According to LAK, Fe6Sn3SiGe2 (P3m1) has a magnetic moment of 1.15 μB per atom. At the r2SCAN+rVV10 level, the Co (110) surface (Fm-3m) (5.0 Å film) shows a magnetic moment of 1.89 μB per atom. At the PBE level, the Mn2V2O7 (010) surface (C2/m) (12.8 Å film) shows a magnetic moment of 0.91 μB per atom. According to PBEsol, the RhCo (10-10) surface (R-3m) (4.5 Å film) has a magnetic moment of 1.24 μB per atom. According to LDA, a (10-10)-cut slab of Fe2Ni (about 10 Å thick ({211} on the underlying cubic axes)) has a magnetic moment of 1.85 μB per atom. According to HSE06, an ultrathin sheet of VHfS4 (P2/m) (1 layer) has a magnetic moment of 0.17 μB per atom. At the PBE+D3(BJ) level, a sheet of VSeTe (P-3m1) (1 layer) shows a magnetic moment of 0.33 μB per atom. According to r2SCAN, CoPd (Pmmn) has a magnetic moment of 1.15 μB per atom. In experiments on CoPd (alloy, Fm-3m), the saturation moment per atom is 1.165 μB (magnetic induction). At the PBEsol level, a (100)-cut slab of PdNi (about 13 Å thick ({111} on the underlying cubic axes), with Pt for the outermost Pd) shows a magnetic moment of 0.55 μB per atom. At the rev-vdW-DF2 level, an ultrathin sheet of InCr3O4Cl4 (Fmm2) (1 layer) shows a magnetic moment of 0.75 μB per atom. According to PBE, the (11-20) surface of CrN (P-6m2) (8.0 Å film) has a magnetic moment of 0.39 μB per atom. According to PBEsol, ScLaBiFeO6 (R3) (remark: not the ground state) has a magnetic moment of 0.50 μB per atom.